When Cr (space group Im-3m) is calculated with DFT (PBE) (remark: doubtful), the single-crystal elastic constant C44 is 100.5 GPa, the ν (Hill average) is 0.291, the longitudinal sound velocity vl (polycrystalline) is 7.557 km s⁻¹, the S-wave velocity of the polycrystalline material is 4.100 km s⁻¹ and the θD from elastic constants is 602.6 K. As measured, it has a C44 of 99 GPa (bcc, 298 K), a Poisson's ratio of 0.21 (isotropic), a longitudinal speed of sound of 6608 m/s (293 K), a transverse speed of sound of 4.005 km/s (polycrystal, 293 K) and a Debye temperature of 630 K (low-temperature value).